Calculated properties

DFT-PBEsol gives CdSe in Fm-3m a cell volume per atom of 22.4 A^3/atom. In the lab, CdSe (P63mc) shows a volume of 28.05 Å³/atom (diffraction).
DFT (LDA) predicts that orthorhombic Zn<sub>7</sub>S<sub>6</sub>Se in Imm2 (-0.5% biaxial strain in the (001) plane) has a cell volume per atom of 18.9 A^3/atom.
DFT-PBE predicts that orthorhombic ordered BaZr<sub>0.5</sub>Ti<sub>0.5</sub>O<sub>3</sub> in Amm2 has a cell volume per atom of 14.1 A^3/atom.
PET-OMat-S+D3(BJ) (machine-learned potential) predicts that β-tridymite SiO2 in P63/mmc has a cell volume per atom of 17.2 A^3/atom. Experiment gives it a volume of 15.23 Å³/atom (diffraction).
DFT-PBEsol gives rhombohedral elemental bismuth a cell volume per atom of 34.4 A^3/atom. Experiment gives Bi (R-3m) a volume of 35.38 Å³/atom (diffraction).
DFT-PBEsol predicts that SrHfO2 in R3m has a cell volume per atom of 18.2 A^3/atom.
PW91 predicts that tetragonal InAuP<sub>2</sub> in P-4m2 has a cell volume per atom of 23.4 A^3/atom.
PBE+U gives Ca5TiMn4O15 in Pmm2 a cell volume per atom of 11.3 A^3/atom.
rev-vdW-DF2 predicts that cubic dirubidium telluride has a cell volume per atom of 51.6 A^3/atom.
DFT-PBE gives orthorhombic KBiHf<sub>2</sub>O<sub>6</sub> in Pmm2 (+1.5% uniaxial strain along [010]) a cell volume per atom of 14.5 A^3/atom.
DFT-PBEsol gives orthorhombic TiGeSi in Fdd2 a cell volume per atom of 14.7 A^3/atom.
DFT-r2SCAN gives CdZnTe2 in Pmn21 (-1% biaxial strain in the (001) plane) a cell volume per atom of 31.3 A^3/atom.